[HSE06] CaCu2Si (P63/mmc): density of states within about 0.2 eV of the Fermi level = 0.245 states/eV per atom, shear modulus (Hill average) = 38.92 GPa, Young's modulus (Hill average) = 97.91 GPa, elastic constant C11 = 181.8 GPa, elastic constant C12 = 59.90 GPa, elastic constant C13 = 12.66 GPa
[r2SCAN] monoclinic MgMoO4 (C2/c, monoclinic): calculated band gap = 3.37 eV; vs experimental value: MgMoO4 (C2/m): band gap 4.97 eV (single crystal, optical absorption edge)
[r2SCAN] Sr2GaSbO6 (I4/m): static permittivity = 17.5; vs experimental value: Sr2GaSbO6 (tetragonal): static permittivity 12.7 (at 1 MHz)
[MS2] tetragonal Ta2Ru3Al (P4/mmm, tetragonal): density of states within about 0.2 eV of the Fermi level = 0.713 states/eV per atom
[r2SCAN] orthorhombic ordered Sn0.25Si0.75 (Pmma, orthorhombic), ε_[001] = -1%, uniaxial: calculated band gap = 0.00 eV
[PBEsol+D3] tetragonal AuAlS2 (I-42d, tetragonal): hole mass (harmonic mean over directions) = 0.556 m_e, highest zone-centre vibration of the computed cell = 470.3 cm⁻¹
[MACE-MPA-0 (machine-learned potential)] tetragonal La2TiNbGe2 (P-4m2, tetragonal): lowest optical phonon at the zone centre (negative if imaginary) = 64.67 cm⁻¹
[PBEsol] trigonal ordered Ga0.5Al0.5N (P3m1, trigonal), -2.4% isotropic strain within the (10-10) plane: volume = 10.6 Å³/atom